DFT results

ZrGe2O6 (space group Cm) by HSE => calculated band gap 5.61 eV
Ag2PbSeTe2 (space group Cmc21), on the lattice of Ag2SnSeTe2 by r²SCAN => calculated band gap 0.00 eV
monoclinic Sb4O2S2TeSe (space group Cm) by LDA => calculated band gap 0.59 eV
trigonal Ti3W3Al2C4 (space group P3m1) by GGA-PBEsol => calculated band gap 0.00 eV
rhombohedral Cs2AgBr (space group R3m) by GGA-PBEsol => calculated band gap 1.49 eV
Sc2HfO (space group P63/mmc) by HSE => calculated band gap 0.00 eV
tetragonal YScSb (space group P4/nmm) by HSEsol => calculated band gap 0.00 eV
scheelite SrWO4, +1.5% strain applied along the [110] axis by SOGGA => calculated band gap 4.46 eV
orthorhombic Co6Zn3Si2Ge (space group Cmmm), biaxial ε∥ = -2%, (001) plane by HSE12 => calculated band gap 0.00 eV
tetragonal ordered AlP0.25As0.5Sb0.25 (space group I-4), cell parameters taken from Ga4PAs2Sb by HSE => calculated band gap 1.68 eV
rhombohedral SrGaB2O6 (space group R-3) by optB88-vdW => calculated band gap 0.00 eV
NbRu3Si4 (space group R3) by HISS => calculated band gap 0.00 eV
cubic NbW (space group Fd-3m), under uniaxial strain of -3% in the [001] direction, other dimensions fixed by r²SCAN => calculated band gap 0.00 eV
K4Au4SeS3 (space group Pm) by GW (G0W0@HSE06) => calculated band gap 3.65 eV
rhombohedral Pb5Sn3 (space group R3m) by optB88-vdW => calculated band gap 0.00 eV
Pt3Te5Se (space group R3) by HSE06+D3(BJ) => calculated band gap 0.00 eV
KBiS2 (space group R3m) by HSE => calculated band gap 2.02 eV; vs experiment: KBiS2 (R-3m): optical gap 1.55 eV (at room temperature, by diffuse reflectance, on a powder)
tetragonal Zr2RuIn (space group P4/mmm), under 4 GPa by PBEsol+DMFT => calculated band gap 0.00 eV
ScZrW4 (space group F-43m), -0.75% biaxial strain in the (111) plane by HSE => calculated band gap 0.00 eV
orthorhombic CoPd5 (space group Cmmm) by GGA-PBEsol => calculated band gap 0.00 eV
tetragonal LaPdGe2Sn (space group I4mm) by PBEsol+DMFT => calculated band gap 0.00 eV
trigonal In2GaAs2Sb (space group P-3m1), applied [0001]–[1-100] shear of +3.38% by HSE => calculated band gap 0.00 eV
Sc2InAl3N6 (space group P3m1), on the lattice of Sc2GaAl3N6 by r²SCAN => calculated band gap 1.57 eV
monoclinic HfPt2S6 (space group C2/m) by HSE06+D3(BJ) => calculated band gap 1.77 eV
tetragonal V3Al (space group P4/mmm), biaxial ε∥ = -1.6%, (100) plane by LDA => calculated band gap 0.00 eV; vs experiment: unstrained V3Al (phase not stated): band gap 0 eV (a metal, no gap)
SrSO4 (space group I41/amd) by HSE => calculated band gap 7.58 eV
rhombohedral ZrTiNSe (space group R3m) by rMS-RPBEl => calculated band gap 0.00 eV
orthorhombic ordered BaSe0.25Te0.75 (space group Pmmm) by r²SCAN+SOC => calculated band gap 1.78 eV
Ru3Cu2Ag (space group P3m1), on the lattice of Ru3Ir2Ag by HSE => calculated band gap 0.00 eV
rhombohedral ordered In0.6Ga0.4As (space group R3m) by LDA => calculated band gap 0.00 eV
orthorhombic Ba2Ni2SnSbGe4 (space group Amm2) by mTASK => calculated band gap 0.00 eV
tetragonal MgAg2Cu (space group I4/mmm), biaxial ε∥ = -2.4%, (110) plane by r²SCAN+SOC => calculated band gap 0.00 eV